compound & symmetry & functional & V/N [Å3/atom] & measured \\
\hline
Cs2SrPa2S7 & I4/mmm & r²SCAN+rVV10 & 31.4 & - \\
K2NpCl6 & C2/m & r²SCAN+rVV10 & 29.4 & - \\
sodium strontium silver arsenide Na$_{2}$SrAg$_{2}$As$_{2}$ & R$\bar{3}$m & r2SCAN meta-GGA & 23.0 & - \\
C13H14Cl2N2O2RuS & P-1 & r²SCAN+rVV10 & 11.1 & - \\
Y-Mg-Co compound Y$_{7}$Mg$_{2}$Co$_{2}$ & Imm2 & r2SCAN meta-GGA & 27.4 & - \\
ScMnCu4Ga2 & P4/mmm & r2SCAN meta-GGA & 13.8 & - \\
monoclinic Rb$_{2}$KInF$_{6}$ & - & r2SCAN meta-GGA & 18.8 & volume = 18.60 Å³/atom (143 K, diffraction) \\
cesium gadolinium selenide CsGdSe$_{4}$ & P4/nbm & r²SCAN+rVV10 & 29.5 & - \\
PrMg & Pm-3m & r2SCAN meta-GGA & 30.2 & volume = 29.32 Å³/atom (diffraction) \\
Sr$_{2}$VO(PO$_{4}$)$_{2}$ & Cc & r²SCAN+U & 12.1 & - \\
MnPd3Cu4 & I4/mmm & r2SCAN meta-GGA & 13.2 & - \\
YAuO2 & R-3m & r2SCAN meta-GGA & 16.5 & - \\